At the r2SCAN meta-GGA level, ScIr4CuGa2 in P4/mmm shows an avg. Bader charge (Sc) of 1.61 e, an avg. Bader charge (Ir) of -0.86 e, an avg. Bader charge (Cu) of 0.33 e and an avg. Bader charge (Ga) of 0.76 e.

In the lab, PuP (Fm-3m) shows a volume of 22.71 Å³/atom (diffraction). According to r2SCAN meta-GGA, PuP in Fm-3m has a volume per atom of 23.4 Å3/atom.

At the r²SCAN+rVV10 level, Bi$_{2}$Y$_{4}$AsP in P2/m shows an unscreened Drude plasma energy of 2.42 eV, a lowest of the three principal unscreened plasma energies of 2.20 eV, a lowest bulk plasmon energy of 15.59 eV, a solar energy absorption of an opaque layer of 61 %, a daylight transmission at 10 nm thickness of 43 % and a hyperbolic spectral bandwidth Δ(ħω) of 0.00 eV.

At the r²SCAN+rVV10 level, OsC$_{4}$O$_{4}$Cl$_{2}$ in P4$_{2}$/mnm shows an average electron effective mass of 5.70 mₑ.

According to r2SCAN meta-GGA, Pd$_{3}$SrSi$_{2}$ in Imma has a real permittivity ε′ at 633 nm of 4.1 and an imaginary part of the relative permittivity at 633 nm of 11.

At the r2SCAN meta-GGA level, PdIrZrSc in F-43m shows a formation energy from the elements of -0.92 eV per atom.

According to r²SCAN+rVV10 shifted to the HSE06 gap, K2ZrI4Cl2 in C2/m has a computed absorption threshold measured from the band-gap energy of 0.28 eV, a lowest photon energy with direct absorption coefficient α$_{dir}$ ≥ 10 μm⁻¹ of 3.03 eV, a coefficient of direct absorption for 589 nm light of 0.00 per μm and a theoretical maximum power conversion efficiency of a 0.5 μm thick solar cell from direct absorption of 6.3 %.

At the r2SCAN meta-GGA level, TiTa2Sb in Ama2 shows a Ti–Ta nearest-neighbor distance of 2.61 angstrom, a Ta–Ta nearest-neighbor distance of 2.64 angstrom and a Ti–Sb nearest-neighbor distance of 2.89 angstrom.

At the r2SCAN meta-GGA level, Tl$_{3}$Yb$_{8}$ in P-1 shows a number of 5d electrons per ytterbium atom in filled states of 1.5, an occupied Yb 5d band center relative to the Fermi level of -2.12 eV, a number of 4f electrons per ytterbium atom in filled states of 13.8, an occupied Yb 4f band center relative to the Fermi level of -0.32 eV, a number of 6s electrons per thallium atom in filled states of 1.1 and an occupied Tl 6s band center relative to the Fermi level of -7.06 eV.

At the r2SCAN meta-GGA level, Ag$_{5}$SeO$_{6}$ in C2/m shows a Se–O nearest-neighbor distance of 1.80 angstrom and an Ag–O nearest-neighbor distance of 2.24 angstrom.

According to r²SCAN+rVV10, Mo$_{6}$CaTe$_{6}$ in P-6 has a reflectance (λ = 450 nm) of 48 %, a reflectance (λ = 550 nm) of 42 %, a reflectance (λ = 633 nm) of 43 % and a reflectance (λ = 650 nm) of 43 %.

According to r²SCAN+U, Ca$_{3}$Fe$_{2}$Se$_{6}$O$_{18}$ in R-3c has a number of 3d electrons per iron atom in filled states of 5.6, an iron 3d band centre (filled states only, valence band top at zero) of -5.89 eV, a number of 4p electrons per selenium atom in filled states of 2.1, a selenium 4p band centre (filled states only, valence band top at zero) of -4.80 eV, a number of 2p electrons per oxygen atom in filled states of 5.0 and an oxygen 2p band centre (filled states only, valence band top at zero) of -2.71 eV.

According to r²SCAN shifted to the HSE06 gap, GdBi2O4Br in P4/mmm has a static index of refraction (electronic only) of 2.25, an optical dielectric constant of 5.08, a n(589 nm) of 2.34, a Δn (long-wavelength limit) of 0.101, a birefringence at 589 nm of 0.109 and a lowest photon energy with direct absorption coefficient α$_{dir}$ ≥ 1 μm⁻¹ of 3.33 eV.

At the r2SCAN meta-GGA level, OsSc$_{6}$O$_{12}$ in R-3 shows a number of 3d electrons per scandium atom in filled states of 1.2, a scandium 3d band centre (filled states only, valence band top at zero) of -3.58 eV, a number of 5d electrons per osmium atom in filled states of 5.0, an osmium 5d band centre (filled states only, valence band top at zero) of -5.20 eV, a number of 2p electrons per oxygen atom in filled states of 4.9 and an oxygen 2p band centre (filled states only, valence band top at zero) of -3.23 eV.

At the r2SCAN meta-GGA level, MgCo3Al2 in P4/mmm shows a product of resistivity and electron mean free path along the least favourable axis of 20.8 ×10⁻¹⁶ Ω m².

At the r²SCAN+rVV10 level, MnFr$_{2}$Se$_{2}$ in Ibam shows an effective electron mass in the a direction of 0.26 mₑ, a m$_{e}$*[010] of 0.28 mₑ and a m$_{e}$* along c of 0.28 mₑ.

According to r2SCAN meta-GGA, Mg$_{5}$Si$_{3}$ in P4/ncc has a number of 3p electrons per silicon atom in filled states of 4.1 and an occupied Si 3p band center relative to the Fermi level of -2.89 eV.

According to r2SCAN meta-GGA, Sn$_{5}$SrBa$_{4}$O$_{15}$ in P4/mmm has a m$_{h}$* (ab plane) of 1.9 mₑ and a m*$_{h}$,∥c of 7.4 mₑ.

At the r²SCAN+U level, VTiCaO$_{5}$ in C2/c shows a hole effective density of states (Nv) at room temperature of 6.9e+19 per cm³, an E(VB) − E(VB−1) in the spin channel of the valence-band maximum of 0.30 eV and a magnitude of the VBM offset between spin channels of 2.55 eV.

At the HSE06 hybrid DFT level, (NH4)4P4S8·2H2O in Pbam shows a computed minimum vertical gap between the valence and conduction bands of 3.71 eV and a computed E$_{g}$^SOC of 3.57 eV.

At the r2SCAN meta-GGA level, SnZn$_{3}$Ba$_{2}$Ge$_{4}$ in P-4m2 shows an abs. cross section per particle volume (small sphere in water, 400–700 nm) of 12 μm²/μm³ and an abs. cross section per particle volume (small sphere in water, 700–1350 nm) of 4.7 μm²/μm³.

At the r²SCAN+rVV10 level, NpBaKS$_{4}$ in I4mm shows an E(VB) − E(VB−1) in the spin channel of the valence-band maximum of 0.38 eV.

Experiment gives BrF3 (Cmc21) a volume of 16.07 Å³/atom (diffraction). According to r²SCAN+rVV10, BrF$_{3}$ in Cmc2$_{1}$ has a volume per atom of 14.9 Å3/atom.

According to r²SCAN+rVV10, Bi$_{5}$Ca$_{3}$ in I-4m2 has an average QTAIM atomic volume of Ca of 15.8 Å³ and an average QTAIM atomic volume of Bi of 39.2 Å³.